Simulation summary

formula  symmetry  system  method  remark  result  experimental value
EuIr₂  Fd-3m  193Ir Mössbauer spectrum  DFT-r2SCAN  -  Ir Mössbauer ΔEQ -3.51 mm/s; Vzz at the Ir nucleus -22.8 ×10²¹ V/m²; EFG asymmetry parameter η at the Ir site 0.00  -
C₁₂H₁₁Cl₂N₃Zn  P-1  -  r2SCAN+rVV10 shifted to the HSE06 gap  -  index of refraction at 589 nm 2.89  -
SmVO₃  P2₁/c  -  r2SCAN+U  -  hole eff. mass (c direction) 3.9 mₑ; b-axis hole effective mass 13 mₑ; mh* (∥ a) 40 mₑ  -
La₆RhBr₁₀  P-1  -  DFT-HSE06  -  calculated bandgap energy 0.55 eV  -
NaAuC₂  P4/mmm  197Au Mössbauer spectrum  DFT-r2SCAN  -  Au Mössbauer ΔEQ -10.10 mm/s; Vzz at the Au nucleus -95.2 ×10²¹ V/m²; EFG asymmetry parameter η at the Au site 0.00  -
bilayer CdCl(OH)  -  -  r2SCAN+rVV10  -  work of separation 0.239 J/m^2  -
ML BiOI contacted by RhTe₂  -  -  r2SCAN+rVV10 with HSE06 band edges  this method failed a lab check: a barrier's change between two contacts, against spectra  Ec − EF at the interface 0.113 eV  -
SrIrO₃  R-3c  -  DFT-r2SCAN  -  B0 190 GPa  SrIrO3 (Pnma): bulk modulus 187.1 GPa
HfTiCo₂Ir₂Zn₂  P-4m2  -  DFT-r2SCAN  -  Vzz at the Hf nucleus -1.10 ×10²¹ V/m²; EFG asymmetry parameter η at the Hf site 0.46; Hf quadrupolar coupling magnitude 89.5 MHz; highest nuclear quadrupole resonance frequency of hafnium 18.8 MHz  -
SrMnIrSi₂  I-4m2  -  r2SCAN+SOC  -  m_orb(Mn) for M ∥ c 0.052 Bohr magnetons; m_orb(Ir) for M ∥ c 0.066 Bohr magnetons; local orbital moment on Mn for spin quantisation along the a axis 0.058 Bohr magnetons; local orbital moment on Ir for spin quantisation along the a axis 0.018 Bohr magnetons  -
CaCoO(AsO₄)  P2₁2₁2₁  -  r2SCAN+U  -  atomic volume 12.3 A^3/atom  -
CuScHfS₄  Imma  gadolinium at the copper position (Gd_Cu), in the growth that favours it most  r2SCAN with HSE06 band edges  further charges may be stable  E_form at the VBM (q = +2) -0.98 eV; E_form at the VBM (q = +1) -0.11 eV; E_form at the VBM (q = 0) 0.79 eV  -
CuNiP₂O₇  C2  -  r2SCAN+U  -  Cu RMS displacement per axis at 0 K 0.048 Å; Ni RMS displacement per axis at 0 K 0.043 Å; P RMS displacement per axis at 0 K 0.039 Å; O RMS displacement per axis at 0 K 0.058 Å  -
Ti3TeCl7  P3m1  -  DFT-HSE06  -  calculated bandgap energy 2.26 eV  -
Ca₅In  C2/m  -  DFT-r2SCAN  -  Vzz at the In nucleus 5.01 ×10²¹ V/m²; EFG asymmetry parameter η at the In site 0.70; In quadrupolar coupling magnitude 93.6 MHz; highest nuclear quadrupole resonance frequency of indium 15.0 MHz  -
Sr2InAlS5  Cmc21  holes  r2SCAN+SOC  -  (PF/τ)_max (900 K) 28 ×10¹⁰ W/(m K² s)  -
Ca₂Pt₄AuSi₃  P-4m2  -  DFT-r2SCAN  -  Vzz at the Au nucleus -0.94 ×10²¹ V/m²; EFG asymmetry parameter η at the Au site 0.00  -
eta-carbide Mo₃Co₃C  -  -  DFT-r2SCAN  -  phonon cutoff frequency 658 cm-1; width of the widest forbidden frequency range between phonon bands 247 cm-1  -
Rb₃PaU₃Se₈  R-3m  -  r2SCAN+rVV10  -  average QTAIM atomic volume of Rb 29.2 Å3; average QTAIM atomic volume of Pa 21.8 Å3; average QTAIM atomic volume of U 22.8 Å3; average QTAIM atomic volume of Se 38.7 Å3  -
LaO₂  P-1  at 300 K  DFT-r2SCAN  -  100 × τ_4ph⁻¹/τ_total⁻¹ for heat-carrying modes 14; percent of lattice heat conduction due to interband phonon tunneling 8  -
LaScC  Pmmn  -  r2SCAN+rVV10  -  plasma energy ħω_p 1.53 eV; root-mean-square Fermi velocity 1.72 ×10⁵ m/s; ρλ 39.6 ×10⁻¹⁶ Ω m²; min. plasma freq. 1.00 eV; highest plasma frequency ωp in any direction 1.87 eV; ρλ product along the best axis 27.8 ×10⁻¹⁶ Ω m²  -
CaIrIn₆  P4/mmm  -  DFT-r2SCAN  -  Ir quadrupolar coupling magnitude 30.4 MHz; highest nuclear quadrupole resonance frequency of iridium 15.2 MHz  -
Ti2IrB2  P4/mbm  -  DFT-r2SCAN  -  Ir quadrupolar coupling magnitude 422 MHz; highest nuclear quadrupole resonance frequency of iridium 211 MHz; EFG asymmetry parameter η at the B site 0.76  -
KIrBeH₆  P312  193Ir Mössbauer spectrum  DFT-r2SCAN  -  Ir Mössbauer ΔEQ 2.26 mm/s; Vzz at the Ir nucleus 14.7 ×10²¹ V/m²; EFG asymmetry parameter η at the Ir site 0.00  -